First-principles data

When tetragonal FeMn₃Ti₄ [#123] (biaxially strained by +3% in the (100) plane) is calculated with LAK, the calculated bandgap energy is 0.0 eV.
We ran GGA-PBEsol on RhAgCu6 [Pmm2] and found that its ρ is 9.913 g/cm³, its nearest-neighbor distance averaged over all atoms is 2.550 angstrom, its unit-cell parameter a is 2.632 angstrom, its lattice constant b is 8.481 angstrom, its lattice parameter c is 4.443 angstrom and its mean bond length between the Rh site and its 12 nearest neighbours is 2.587 angstrom.
When tetragonal Cu₃Fe [#139] is calculated with GGA-PBEsol, the frequency of the lowest Γ-point optical mode (negative values denote imaginary frequencies) is 194.5 1/cm.
When tetragonal AlIn₂P₃ [#139] is calculated with HSE, the calculated bandgap energy is 0.0 eV.
We ran DFT-LDA on rhombohedral Sc₈Se₃ [#166] and found that its density of states N(E) averaged over approximately EF ± 0.4 eV is 1.198 states/eV per atom.
We ran r²SCAN on orthorhombic Pt₄Rh₃ [#71] and found that its unit-cell parameter a is 2.748 angstrom, its lattice constant b is 3.878 angstrom, its lattice parameter c is 19.26 angstrom, its ρ is 17.62 g/cm³, its nearest-neighbor distance averaged over all atoms is 2.732 angstrom and its minimum distance from Rh to its nearest neighbors is 2.725 angstrom.
When orthorhombic Co₂Ti₃Si₃ [#63] (+1.2% uniaxial strain parallel to [010]) is calculated with PET-OMat-S (machine-learned potential), the E(ε) − E(0) is 1.008 meV/atom and the σ (uniaxial, tension positive) is 1.976 GPa.
When gahnite (Al₂ZnO₄) (uniaxial ε_[110] = +1%, ε⊥ = 0) is calculated with r²SCAN (remark: doubtful), the directionally averaged hole effective mass (harmonic mean) is 0.994 mₑ.
When orthorhombic PtCoMnHf [#47] (+1% (001) biaxial strain, out-of-plane dimension fixed) is calculated with GGA-PBEsol, the calculated bandgap energy is 0.0 eV.
We ran r²SCAN on tetragonal Al₅Ti₄Pt [#83] (+2.4% uniaxial strain parallel to [001]) and found that its density of states N(E) averaged over approximately EF ± 0.2 eV is 0.538 states/eV per atom, its E(ε) − E(0) is 2.062 meV/atom and its σ (uniaxial, tension positive) is 1.703 GPa.
When hexagonal SiP₂O₇ [#176] is calculated with GGA-PBEsol, the mean atomic volume is 12 Å3/atom. Experimentally, SiP2O7 (P21/c) has a volume of 10.88 Å³/atom (diffraction).
We ran rVV10 on monoclinic Pb₃O₄ [#14] and found that its mean distance between the Pb site and its first-shell neighbors is 2.242 angstrom.
When C4H6N4O3S2 [P-1] (at 3 GPa) is calculated with DFT-LDA, the calculated bandgap energy is 3.1 eV.
When trigonal HfInNaF₆ [#149] (biaxially strained by +2% in the (101̄0) plane) is calculated with HSE, the calculated Eg (direct) is 5.684 eV, the E(ε) − E(0) is 0.776 meV/atom and the half-trace of the in-plane stress tensor (compression negative) is 0.513 GPa.
When tetragonal TlAuSc₂ [#123] is calculated with optB88-vdW, the bulk modulus K is 83 GPa.
We ran r²SCAN on trigonal Al₅InAs₃P₃ [#156] (-2.25% uniaxial strain parallel to [112̄0]) and found that its mean atomic volume is 22 Å3/atom.
We ran GGA-PBEsol on orthorhombic PbSnFe [#46] and found that its mean atomic volume is 20 Å3/atom.
When Sr2LaWO6 [C2/m] (+1% biaxial strain in the (001) plane, other dimensions held) is calculated with CHGNet 0.3.0 (machine-learned potential), the E(ε) − E(0) is 2.072 meV/atom and the half-trace of the in-plane stress tensor (compression negative) is 2.067 GPa.
When trigonal Al₄AgCo₃ [#156] is calculated with HSE12, the calculated bandgap energy is 0.0 eV.
We ran PBEsol+DMFT on rhombohedral Al₃NiSc₂ [#166] and found that its maximum long-time d-shell magnetic moment in the paramagnetic phase is 0.062 Bohr magnetons, its largest unscreened (instantaneous) d-shell local moment is 0.994 Bohr magnetons and its quasiparticle mass enhancement factor m*/mb is 1.056.
When orthorhombic TaBaNO₂ [#74] is calculated with HSE, the mean atomic volume is 14 Å3/atom.
We ran HSE on SiGeO4 [I-4] (+3.6% shear strain between [100] and [001]) and found that its average electron effective mass is 0.53 mₑ.
When tetragonal RhIrFe₂Zr₄ [#123] is calculated with PBEsol+DMFT, the maximum long-time d-shell magnetic moment in the paramagnetic phase is 0.982 Bohr magnetons, the largest unscreened (instantaneous) d-shell local moment is 1.913 Bohr magnetons and the quasiparticle mass enhancement factor m*/mb is 1.984.
When hexagonal Cu₃Ni₂Zr [#191] is calculated with PET-OMat-S (machine-learned potential) (remark: without LO-TO splitting), the ω_max(Γ) is 354 1/cm.